bismuth iron aluminum oxide (Bi₂FeAlO₆) (R3, No. 146)
functional: LDA+U
remark: not the ground state
largest atomic spin magnetic moment: 4.147 μ_B

ordered Hf₀.₅Zr₀.₅O₂ (Pmmn, No. 59), +1% uniaxial strain along [100]
functional: GGA-PBE
energy relative to the unstrained structure: 0.673 meV atom⁻¹
axial stress under uniaxial loading (tensile positive): 2.064 GPa

CsHClF (Ima2, No. 46), -1% biaxial strain in the (010) plane
functional: DFT-LDA
calculated minimum direct energy gap: 4.918 eV

ordered In₀.₅Al₀.₅N (P3m1, No. 156), +3% biaxial strain in the (0001) plane
functional: GGA-PBEsol
energy relative to the unstrained structure: 20.33 meV atom⁻¹
average in-plane normal stress (+ tensile, − compressive): 8.085 GPa

yttrium silver oxide (Y₂AgO₄) (I4/mmm, No. 139), at 8 GPa
functional: PET-OMAD-S (machine-learned potential)
V/N: 12.4 Å3/atom

Fe5Co2Ni3 (P4/mmm)
functional: EAM (force field)
V/N: 11.4 Å3/atom

gallium phosphide (GaP), on the lattice of InP
functional: LAK
incompressibility: 26 GPa
expt.: unstrained GaP (zinc blende, F-43m): bulk modulus 87.5 GPa (single crystal, single-crystal XRD in diamond anvil cell)

spinel Cr₃O₄ (Fd3̄m, No. 227), at 8 GPa
functional: GGA-PBEsol
V/N: 9.8 Å3/atom

Mg-Zr-Ru-Al compound MgZrRuAl (F4̄3m, No. 216)
functional: SevenNet-l3i5 (machine-learned potential)
V/N: 17.3 Å3/atom

Hf2N2ClBr, sheet
functional: GGA-PBE
remark: doubtful
valence band maximum below the vacuum level: 6.35 eV

Mg2SnBr6, sheet
functional: GGA-PBE
E_vac − E_CBM: 3.26 eV

PbCdF4 (P4/mmm)
functional: PET-MAD-S 1.6 (machine-learned potential)
V/N: 15.0 Å3/atom

ω-Ti, +0.5% uniaxial strain along [11-20]
functional: GGA-PBE
electronic density of states near the Fermi level (within about 0.2 eV): 0.981 states/eV per atom
average Fermi velocity: 2.182 10⁵ m/s
energy relative to the unstrained structure: 0.206 meV atom⁻¹
axial stress under uniaxial loading (tensile positive): 0.784 GPa

calcium vanadium arsenide (CaV₂As₂) (P3̄m1, No. 164), -0.75% biaxial strain in the (0001) plane
functional: DFT-LDA
electronic density of states near the Fermi level (within about 0.2 eV): 0.444 states/eV per atom
energy relative to the unstrained structure: 1.306 meV atom⁻¹
average in-plane normal stress (+ tensile, − compressive): -1.594 GPa

strontium titanium lead oxide (Sr₃Ti₂PbO₉) (P4/mmm, No. 123)
functional: HSE06 hybrid DFT
calculated minimum direct energy gap: 2.463 eV

Sn₂GeTe₃S₂Se (P3m1, No. 156)
functional: DFT-LDA
remark: doubtful: it includes the strain energy of another functional's geometry
E_f: -0.14 eV/atom

GaAlO3 (Pm-3m)
functional: GGA-PBE
V/N: 9.9 Å3/atom

Si (Cmcm, No. 63)
functional: DFT-LDA
V/N: 15.4 Å3/atom
expt.: Si (Fd-3m): volume 20.02 Å³/atom (298 K, diffraction)

B2 MgY (Pm-3m), started as CsCl type
functional: RPBE
V/N: 28.5 Å3/atom
expt.: volume 27.65 Å³/atom (diffraction)

ordered Co₂Hf₀.₅Zr₀.₅Si₂ (Cmmm, No. 65), +4.5% shear strain between [001] and [100]
functional: GGA-PBEsol
average nearest-neighbor distance: 2.333 Å
shortest Hf–neighbor distance in the first coordination shell: 2.861 Å
longest Hf–neighbour distance in the first coordination sphere: 3.071 Å

CuPt-ordered In₀.₅Ga₀.₅P (R3m, No. 160), +3% biaxial strain in the (0001) plane
functional: PBE+D3(BJ)
harmonic mean of the directional hole effective masses: 0.367 m_e
energy relative to the unstrained structure: 18.47 meV atom⁻¹
average in-plane normal stress (+ tensile, − compressive): 4.097 GPa

Li₅Ni₃As₄O₁₆ (Pm, No. 6)
functional: r2SCAN meta-GGA
calculated k-mesh bandgap (can be wider than the actual bandgap, values under 0.1 eV given as 0): 0.00 eV

NiPS3 (C2/m), -0.5% biaxial strain in the (001) plane
functional: DFT-LDA
magnetic moment per atom: 0.00 μB per atom

indium aluminum phosphide (InAl₂P₃) (P3m1, No. 156)
functional: PET-MAD-S 1.6 (machine-learned potential)
V/N: 22.2 Å3/atom

Pt-Cd-Pb compound PtCdPb (P4̄3m, No. 215)
functional: RPBE
electronic density of states near the Fermi level (within about 0.4 eV): 0.473 states/eV per atom

orthorhombic tridymite (SiO₂) (C222₁, No. 20)
functional: PBE0@PBE
calculated minimum direct energy gap: 8.061 eV
expt.: SiO2 (P42/mnm): optical gap 8.75 eV (single crystal, 290 K, optical absorption threshold)

silver bismuth chloride (AgBiCl₄), free-standing 2D crystal
functional: GGA-PBEsol
valence band maximum below the vacuum level: 6.22 eV

Ni-Cu compound NiCu₅ (P4/mmm, No. 123)
functional: r2SCAN meta-GGA
electronic density of states near the Fermi level (within about 0.2 eV): 0.425 states/eV per atom

lithium bromide (LiBr) (P6₃mc, No. 186), on the lattice of LiCl
functional: GW (G0W0 from PBE)
calculated minimum direct energy gap: 7.988 eV
expt.: unstrained LiBr (NaCl structure, Fm-3m): band gap 7.95 eV

ordered In₀.₂₅Ga₀.₂₅Al₀.₅N (Pm, No. 6), +1% biaxial strain in the (001) plane
functional: GGA-PBE
V/N: 12.3 Å3/atom

CuH₂AsO₄ (Pna2₁, No. 33)
functional: r2SCAN meta-GGA
calculated band gap: 0.40 eV

EuScMn4P4 (P2/m), +2.4% uniaxial strain along [010]
functional: GGA-PBEsol
lattice constant a: 6.360 Å
cell length b: 3.826 Å
lattice constant c: 6.369 Å
ρ: 5.793 g cm⁻³
average nearest-neighbor distance: 2.333 Å
shortest P–neighbor distance in the first coordination shell: 2.217 Å